Calculated properties

BaSr2CaTe4 [Cmmm, no. 65] | SevenNet-0 (machine-learned potential) | formation energy: -1.76 eV/atom
SrRu2S4O2 [C2, no. 5], (001) in-plane biaxial strain of +2%, no out-of-plane cell relaxation | DFT (r2SCAN) | density of states within about 0.2 eV of the Fermi level: 0.465 states/eV per atom | energy relative to the unstrained cell: 9.568 meV/atom | mean in-plane stress, positive in tension: 3.912 GPa
CaGeO2S [P4mm, no. 99] | DFT (LDA) (remark: doubtful: it includes the strain energy of another functional's geometry) | formation energy: -2.09 eV/atom
wurtzite CdS, uniaxial strain ε = -2% along [11-20] | Stillinger-Weber (force field) | volume: 24.5 Å³/atom; vs experimental value: unstrained CdS (P63mc): volume = 25.12 Å³/atom (diffraction)
Ta4NbW [C2/m, no. 12] | PET-OMAD-S (machine-learned potential) (remark: without LO-TO splitting) | highest zone-center phonon frequency: 199 cm-1
CuCoPd2As2 [P-4m2] | DFT (PBEsol) | volume: 14.0 Å³/atom
CaIn2Ga2 [P-3m1, no. 164] | DFT (PBEsol) (remark: doubtful: the cell is unstable against strain in DFT) | elastic constant C11: 97.07 GPa | elastic constant C12: 25.70 GPa | elastic constant C13: 25.77 GPa | elastic constant C33: 53.91 GPa | elastic constant C44: -70.62 GPa
Na2Cu2SnTe4 [C2/m, no. 12] | MACE-MPA-0 (machine-learned potential) | formation energy: -0.42 eV/atom